Computed values

[PET-OMat-S+D3(BJ) (machine-learned potential)] orthorhombic Ge2N2O (space group Cmc21): shear modulus (Hill average) = 59.40 GPa, Young's modulus (Hill average) = 135.1 GPa
[DFT (PBEsol)] cubic PdTe2 (palladium ditelluride) (space group Pa-3) (remark: doubtful: differences from other cells or methods may come from unequal k-meshes, smearings or other settings): shear modulus (Hill average) = 29.34 GPa, Young's modulus (Hill average) = 79.47 GPa, elastic constant C11 = 131.2 GPa, elastic constant C12 = 70.57 GPa, elastic constant C44 = 28.70 GPa
[PET-MAD-S 1.6 (machine-learned potential)] Si3Ge7 (space group Cm): shear modulus (Hill average) = 43.38 GPa, Young's modulus (Hill average) = 108.1 GPa, Poisson's ratio (Hill average) = 0.246, Vickers hardness (empirical estimate) = 6.551 GPa, longitudinal speed of sound in a polycrystal = 5.365 km/s, transverse speed of sound in a polycrystal = 3.113 km/s
[CHGNet 0.3.0 (machine-learned potential)] Mn3SO6 (space group R-3) (remark: not the ground state): shear modulus (Hill average) = 43.40 GPa, Young's modulus (Hill average) = 121.7 GPa, elastic constant C11 = 279.5 GPa, elastic constant C12 = 189.5 GPa, elastic constant C13 = 173.1 GPa, elastic constant C33 = 247.9 GPa
[PET-OMAD-S (machine-learned potential)] Al5NP2As2 (space group R3m): shear modulus (Hill average) = 30.97 GPa, Young's modulus (Hill average) = 82.85 GPa, elastic constant C11 = 120.0 GPa, elastic constant C12 = 76.18 GPa, elastic constant C13 = 50.01 GPa, elastic constant C33 = 174.6 GPa
[PET-MAD-S 1.6 (machine-learned potential)] diamond-cubic Si (space group Fd-3m), at 8 GPa: shear modulus (Hill average) = 57.82 GPa, Young's modulus (Hill average) = 150.3 GPa, elastic constant C11 = 179.2 GPa, elastic constant C12 = 98.33 GPa, elastic constant C44 = 73.46 GPa; vs expt.: Si (Fd-3m) at ambient pressure: shear modulus = 63.7 GPa (300 K); Si (cubic, Fd-3m) at ambient pressure: C12 = 63.9 GPa (single crystal, 298 K), C44 = 79.56 GPa (single crystal); Si (diamond, Fd-3m) at ambient pressure: Young's modulus = 160 GPa, C11 = 167.5 GPa
[DFT (PBE)] orthorhombic GaSc2N3 (space group Immm): shear modulus (Hill average) = 116.3 GPa, Young's modulus (Hill average) = 291.3 GPa
[PET-OMat-S (machine-learned potential)] hexagonal ordered Ta0.4Nb0.6P (space group P-6m2): shear modulus (Hill average) = 119.3 GPa, Young's modulus (Hill average) = 296.1 GPa, elastic constant C11 = 273.9 GPa, elastic constant C12 = 120.9 GPa, elastic constant C13 = 131.4 GPa, elastic constant C33 = 443.2 GPa
[PET-OMat-S (machine-learned potential)] B2 CuPd: shear modulus (Hill average) = 44.30 GPa, Young's modulus (Hill average) = 121.0 GPa, elastic constant C11 = 168.8 GPa, elastic constant C12 = 141.5 GPa, elastic constant C44 = 92.00 GPa, Poisson's ratio (Hill average) = 0.366
[Stillinger-Weber (force field)] hexagonal ordered Hg0.5Zn0.5Te (space group P63mc): shear modulus (Hill average) = 17.08 GPa, Young's modulus (Hill average) = 45.81 GPa, elastic constant C11 = 77.62 GPa, elastic constant C12 = 38.71 GPa, elastic constant C13 = 32.90 GPa, elastic constant C33 = 69.34 GPa
[SevenNet-0 (machine-learned potential)] Hf2CoCu (space group P4/mmm): shear modulus (Hill average) = 21.38 GPa, Young's modulus (Hill average) = 61.03 GPa, elastic constant C11 = 185.3 GPa, elastic constant C12 = 109.7 GPa, elastic constant C13 = 125.6 GPa, elastic constant C33 = 163.7 GPa
[MACE-MPA-0 (machine-learned potential)] trigonal BeCd3S2Se2 (space group P3m1): shear modulus (Hill average) = 17.91 GPa, Young's modulus (Hill average) = 48.42 GPa, elastic constant C11 = 74.18 GPa, elastic constant C12 = 43.56 GPa, elastic constant C13 = 37.10 GPa, elastic constant C33 = 110.8 GPa
[MACE-MPA-0 (machine-learned potential)] monoclinic Ti2WHfO8 (space group Cm): shear modulus (Hill average) = 42.24 GPa, Young's modulus (Hill average) = 115.5 GPa, Poisson's ratio (Hill average) = 0.367, longitudinal speed of sound in a polycrystal = 5.802 km/s, transverse speed of sound in a polycrystal = 2.658 km/s, elastic Debye temperature = 373.9 K
[DFT (PBEsol)] B20 CoSi (space group P213): shear modulus (Hill average) = 128.3 GPa, Young's modulus (Hill average) = 327.1 GPa, elastic constant C11 = 408.2 GPa, elastic constant C12 = 159.1 GPa, elastic constant C44 = 130.8 GPa, Poisson's ratio (Hill average) = 0.275; vs expt.: C11 = 345.3 GPa (single crystal, 300 K), C12 = 133.2 GPa (single crystal, 6.5 K, sound velocities), C44 = 115.9 GPa (single crystal, 300 K)
[MACE-MPA-0 (machine-learned potential)] pyrochlore lutetium stannate: shear modulus (Hill average) = 106.9 GPa, Young's modulus (Hill average) = 273.4 GPa, elastic constant C11 = 376.4 GPa, elastic constant C12 = 121.0 GPa, elastic constant C44 = 94.88 GPa, Poisson's ratio (Hill average) = 0.279
[DFT (PBEsol)] rhombohedral ordered Ga0.5Al0.5Sb (space group R3m): shear modulus (Hill average) = 29.24 GPa, Young's modulus (Hill average) = 73.33 GPa, elastic constant C11 = 93.36 GPa, elastic constant C12 = 29.35 GPa, elastic constant C13 = 25.88 GPa, elastic constant C33 = 97.78 GPa
[PET-OMat-S (machine-learned potential)] tetragonal In4NP2Sb (space group P-4m2): shear modulus (Hill average) = 24.45 GPa, Young's modulus (Hill average) = 64.48 GPa, elastic constant C11 = 93.27 GPa, elastic constant C12 = 38.74 GPa, elastic constant C13 = 48.25 GPa, elastic constant C33 = 77.57 GPa
[MACE-MPA-0 (machine-learned potential)] PdSe (space group Fm-3m): shear modulus (Hill average) = 18.05 GPa, Young's modulus (Hill average) = 51.21 GPa, energy relative to the P42/m structure = 116.6 meV/atom
[EAM (force field)] cubic Pd (palladium) (space group Fm-3m): shear modulus (Hill average) = 37.98 GPa, Young's modulus (Hill average) = 107.0 GPa, elastic constant C11 = 218.5 GPa, elastic constant C12 = 185.0 GPa, elastic constant C44 = 65.00 GPa; vs expt.: shear modulus = 43 GPa (polycrystal), Young's modulus = 113 GPa (polycrystal, 291 K, cast, static or longitudinal vibrations), C11 = 234 GPa, C12 = 176.04 GPa (single crystal, 300 K), C44 = 71.6 GPa (single crystal, 298 K)
[PET-OMat-S (machine-learned potential)] monoclinic NiIrRu2Si8 (space group P2/m): shear modulus (Hill average) = 44.12 GPa, Young's modulus (Hill average) = 121.3 GPa, Poisson's ratio (Hill average) = 0.375, longitudinal speed of sound in a polycrystal = 5.931 km/s, transverse speed of sound in a polycrystal = 2.650 km/s, elastic Debye temperature = 361.5 K
[r2SCAN meta-GGA] wurtzite aluminum antimonide: shear modulus (Hill average) = 31.74 GPa, Young's modulus (Hill average) = 80.04 GPa, elastic constant C11 = 102.6 GPa, elastic constant C12 = 37.31 GPa, elastic constant C13 = 25.80 GPa; vs expt.: AlSb (F-43m): shear modulus = 32.5 GPa (isotropic average), Young's modulus = 83 GPa (polycrystal, 298 K)
[rigid-ion Morse (force field)] orthorhombic ordered Mg0.5Zn0.5O (space group Pmn21): shear modulus (Hill average) = 22.87 GPa, Young's modulus (Hill average) = 64.54 GPa
[DFT-LDA] rhombohedral Bi3SbS6 (space group R3m): shear modulus (Hill average) = 30.32 GPa, Young's modulus (Hill average) = 75.08 GPa, elastic constant C11 = 109.9 GPa, elastic constant C12 = 31.72 GPa, elastic constant C13 = 29.32 GPa
[SevenNet-0 (machine-learned potential)] cubic Al2CoCu (space group Fm-3m): shear modulus (Hill average) = 22.52 GPa, Young's modulus (Hill average) = 64.32 GPa, elastic constant C11 = 161.4 GPa, elastic constant C12 = 143.4 GPa, elastic constant C44 = 40.86 GPa, Poisson's ratio (Hill average) = 0.428